Computed values

| crystal | space group | case | theory | remark | result | observed |
|---|---|---|---|---|---|---|
| YWN3(0 1 0) | #12 | 5.3 Å film | MS-PBEl | doubtful: it includes the strain energy of another functional's geometry | surface energy 1.38 J/m² | - |
| Fe2PtNi(10-10) | #166 | 5.3 Å film | DFT (PBEsol) | - | density of states within about 0.2 eV of the Fermi level 1.072 states/eV per atom; spin polarisation near the Fermi level -62.78 %; largest spin moment on one atom 2.972 μB | - |
| ZrS3 | #11 | Rh at the Zr position (Rh(Zr)), 1 in 8 | r2SCAN+rVV10 | - | net spin moment of the cell 1 μB; largest spin moment on one atom 0.190 μB | - |
| CaPd2GaGe(1 0 0) | #129 | 6.2 Å film | vdW-DF-cx | doubtful: it includes the strain energy of another functional's geometry | surface energy 1.28 J/m² | - |
| hexagonal close-packed Ti | - | Au on a lattice site (Au(Ti)), 1 in 36 | DFT (PBEsol) | - | density of states within about 0.4 eV of the Fermi level 1.290 states/eV per atom | - |
| LaY2ScIn4 | #166 | neutral In-on-Y antisite defect (In(Y)), 32-atom cell | r2SCAN meta-GGA | doubtful: the result may have an error that comes from the set-up or the analysis | mean outward shift of the defect site's first shell of neighbours -0.040 Å | - |
| MgCd5S2Te4 | #8 | neutral S vacancy (V(S)) (next to 2 Cd and 2 Mg), 24-atom cell, from the pure elements | HSE06 hybrid DFT | - | formation energy 3.35 eV | - |
| V2MoB4 | Immm | - | r2SCAN+SOC | doubtful: it includes the strain energy of another functional's geometry | formation energy -0.70 eV per atom | - |
| MoCoGa(1 1 0) | #107 | 13.7 Å film | HSE06 hybrid DFT | doubtful: it includes the strain energy of another functional's geometry | surface energy 1.74 J/m² | - |
| MnPd10 | #12 | - | r2SCAN meta-GGA | - | density of states within about 0.4 eV of the Fermi level 1.096 states/eV per atom; spin polarisation near the Fermi level -22.69 %; largest spin moment on one atom 4.262 μB | - |
| ZrS2Br2 | #12 | sheet, 2 layers | HSE06+D3 | - | theoretical band gap 2.48 eV | - |
| chalcopyrite MgSiAs2 | I-42d | Fe substituting for Si, 1 in 8 | HISS | - | theoretical widest gap near the Fermi level 1.216 eV; theoretical gap between filled and empty levels 0.000 eV; net spin moment of the cell 4 μB; largest spin moment on one atom 3.723 μB | undoped MgSiAs2 (I-42d): band gap = 1.83 eV |
| Hf2ZrVN4 | R3m | (11-20) surface, 6.3 Å film | vdW-DF-cx | - | density of states within about 0.2 eV of the Fermi level 0.438 states/eV per atom | - |
| WCl2Br2 | #71 | - | rev-vdW-DF2 | - | theoretical widest gap near the Fermi level 0.964 eV; theoretical gap between filled and empty levels 0.000 eV | - |
| PdNiIn2Bi(11-20) | #156 | 6.7 Å film | r2SCAN+rVV10 | - | work function 4.28 eV | - |
| Sc2Ni6Si | #12 | - | r2SCAN meta-GGA | - | formation energy -0.53 eV per atom | - |